Computed values

DFT-PBEsol gives tetragonal MgCuGe in No. 129 a resistivity at 300 K of a square wire 8 nm wide of 19.4 μΩ cm.

DFT-r2SCAN predicts that brannerite cadmium metavanadate has a volume of 11.9 Å³ per atom. Measurements on it find a volume of 12.01 Å³/atom (diffraction).

DFT-HSE06 gives monoclinic BiO(HCO2) in No. 11 a calculated least direct gap of 4.46 eV.

DFT (LDA) gives cubic TiMo2Ga in No. 225 a calculated band gap of 0.00 eV.

DFT-HSE06 predicts that tetragonal K2HgSnTe4 in No. 121 has a calculated least direct gap of 1.37 eV.

phonons alone in r2SCAN, at 300 K predicts that cubic LiPtGaAl in No. 216 has a mean free path of electrons at 300 K in r2SCAN of 13.7 nm.

r2SCAN, from the optical spectrum gives C15 Laves phase BaRh2 a plasma energy of the free electrons of 3.97 eV.

r2SCAN+rVV10 predicts that CaLaSi4 in I-4m2 has a net moment of 0.00 μB per atom.

r2SCAN, averaged at 300 K gives hexagonal lithium cadmium borate in No. 174 a mean hole mass of 2.18 mₑ.

r2SCAN+rVV10 predicts that trigonal Na3H3Se2S in No. 156 has a change of the mean refractive index with pressure of 22.24 10⁻³ per GPa, a largest stress-optic coefficient of 100.4 per TPa, a largest acousto-optic figure of merit for longitudinal sound of 18.13 10⁻¹⁵ s³/kg and a largest Brillouin figure n⁷p²/ρv of 438.7 10⁻⁹ m² s/kg.

anisotropic Eliashberg theory in PBEsol gives tetragonal SrCuAl2Si in No. 107 a superconducting temperature by anisotropic Eliashberg theory of 0.0 K.

DFT-r2SCAN predicts that KSr2Ni3N3 in Pmmm has a density of 4.47 g/cm³, an energy above competing phases of 17 meV/atom, a cohesive energy of 4.09 eV/atom and a states at Fermi level of 0.36 per eV per atom.

r2SCAN+rVV10 gives NaInS2 in R-3m an energy of formation of -1.12 eV per atom.

DFT-HSE06 predicts that monoclinic lithium aluminum molybdate in No. 3 has a calculated least direct gap of 3.79 eV.

DFT-r2SCAN gives hexagonal Sr4NiPtCu2 in No. 187 a logarithmic mean energy of the phonons that couple in r2SCAN of 10.2 meV and a product of λ and the phonons' mean square energy of 33 meV².

DFT-r2SCAN predicts that triclinic Si2B2O7 in No. 1 has an electronic permittivity of 2.32.

DFT (LDA) predicts that NiAs-type titanium monosulfide (compare: structure) has a volume in LDA of 13.92 Å³ per atom and a formation energy in LDA of -1.671 eV per atom. In the lab, it shows a volume of 15.18 Å³/atom (diffraction) and a formation enthalpy of -1.4093 eV/atom (NiAs type, 298 K).

DFT-r2SCAN predicts that cubic Ti3In in No. 221 has a largest atomic moment of 1.25 μB, a magnetisation of 0.72 T, a size of the spin polarisation at Fermi level of 27 % and a lead of parallel spins over the best other order of 23 meV per magnetic atom.

r2SCAN+rVV10 gives tetragonal Cs2PtAt6 in No. 139 a volume of 43.0 Å³ per atom.

r2SCAN+rVV10 gives rhombohedral Ca4O3 in No. 166 an energy of formation of -2.72 eV per atom.

phonons alone in r2SCAN, at 300 K predicts that AlB2-type scandium diboride has a mean free path of electrons at 300 K in r2SCAN of 13.5 nm.

a calculation of effective masses (r2SCAN on HSE06's structure, without spin-orbit coupling) gives Ac2PtO2 in I4/mmm a mean hole mass of 0.95 mₑ, a density-of-states mass of the electrons of 0.73 mₑ, an electron mass in the lightest direction of 0.41 mₑ, an electron mass in the heaviest direction of 0.90 mₑ, an electrons' distance to the next band at their edge of 2.68 eV and a density-of-states mass of the holes of 5.23 mₑ.

DD-r2SCANH with spin-orbit coupling gives rhombohedral Lu3InO6 in No. 148 an excess of the least direct gap over the band gap by DD-r2SCANH of 0.24 eV.

DFT-r2SCAN gives Mg2Pd2Sn in R-3m a volume of 17.3 Å³ per atom.

DFT-PBEsol predicts that rhombohedral Mg2Zn2Mo5N9 in No. 160 has a mean linear thermal expansion at 300 K in the full quasi-harmonic approximation by PBEsol of 5.9 10⁻⁶/K and a share of the other modes' expansion at 300 K that stiffening modes cancel, by PBEsol of 0.0 %.

DFT-r2SCAN predicts that trigonal LiSc2Be6P6 in No. 162 has a resistivity at 300 K of 26.8 μΩ cm.

r2SCAN+D4 gives TiH2Se3 in P21 an energy of formation of -0.61 eV per atom.

r2SCAN+rVV10 gives monoclinic LaO(IO3) in No. 14 a density of 5.94 g/cm³, an energy above competing phases of 55 meV/atom and a cohesive energy of 4.72 eV/atom.

DFT-r2SCAN predicts that SrH2 in Fm-3m (temperature: 300, carriers: holes, doping: 19) has an electronic permittivity, as AMSET was given it of 3.4.

DFT-r2SCAN predicts that tetragonal Fe2RuIr in No. 139 has a root-mean-square Fermi velocity of 4.32 10⁵ m/s.

r2SCAN+rVV10 predicts that trigonal AlHSe in No. 156 has a density of 2.80 g/cm³, an energy above competing phases of 52 meV/atom and a cohesive energy of 3.46 eV/atom.

r2SCAN+rVV10 with independent particles and HSE06's gap, at 589 nm predicts that orthorhombic InSnCl3 in No. 36 has a birefringence at 589 nm, if that lies below the direct gap of 0.023 and a refractive index at 589 nm, if that lies below the direct gap of 2.41.